Simulation summary

Crystal  Symmetry  Case  Method  Remark  Volume [Å³/atom]  experimental value
MgCd2Se3  P63mc  -  OFR2  -  27.4  -
triclinic AlAsS3Se  P1, No. 1  -  SevenNet-l3i5 (machine-learned potential)  -  26.1  -
tetragonal Y4LiZn  P4/mmm, No. 123  -  MACE-MPA-0 (machine-learned potential)  -  26.9  -
tetragonal CaZn2In  P4/mmm, No. 123  -  MS2  -  21.0  -
triclinic Li2InAlS2Se2  P1, No. 1  -  MACE-MPA-0 (machine-learned potential)  -  23.4  -
tetragonal LaSc2In3  P4/mmm, No. 123  -  SG4  -  24.2  -
monoclinic FeTaSe3  P21/m, No. 11  -  HSE06+D3(BJ)  not the ground state  20.8  -
orthorhombic Rb2PtSe2  Immm, No. 71  -  r²SCAN  -  29.5  -
trigonal Ag3O  P-31m, No. 162  -  r2SCAN-L  -  15.6  volume 15.16 Å³/atom (diffraction)
rhombohedral Ba2ZnCuAl6  R-3m, No. 166  -  HSE  -  23.5  -
anti-CdI2-type Ti2O  -  -  HSE  -  11.9  -
trigonal ZrSnPtS6  P3m1, No. 156  -  rVV10  -  21.9  -
orthorhombic HgZn2Te3  Imm2, No. 44  -  r²SCAN  -  30.7  -
monoclinic In2Ga2AsSbP2  Pm, No. 6  at 2 GPa  r2SCAN+SOC  -  24.9  -
tetragonal Pb6CdSe7  I4/mmm, No. 139  -  HSE  -  28.7  -
2H-AgAlO2  -  biaxially strained by +1.5% in the (11-20) plane  r2SCAN+D3(BJ)  -  11.1  unstrained AgAlO2 (P63/mmc): volume 11.09 Å³/atom (diffraction)
orthorhombic GaSb  Cmc21, No. 36  -  MACE-MPA-0 (machine-learned potential)  -  29.7  -
cubic SnF4  I-43m, No. 217  -  HSE06+D3  doubtful: two programs disagree under rVV10  13.8  SnF4 (I4/mmm): volume 13.01 Å³/atom (diffraction)
rhombohedral MgGa2HfO6  R3, No. 146  uniaxially strained by -2.4% along [11-20]  GGA-PBEsol  -  10.4  -
monoclinic ZrWVN2  Cc, No. 9  -  GGA-PBEsol  -  11.5  -
monoclinic InGa2P2Sb  Cm, No. 8  -  HSE  -  24.9  -
Ag2CdGeSe2S2  C2  -  GGA-PBEsol  -  23.9  -
rhombohedral Ru  R-3m, No. 166  -  HSE  -  13.2  Ru (P63/mmc): volume 13.57 Å³/atom (diffraction)
tetragonal MgCd2Ir2Ag  I4mm, No. 107  -  HSE  -  16.8  -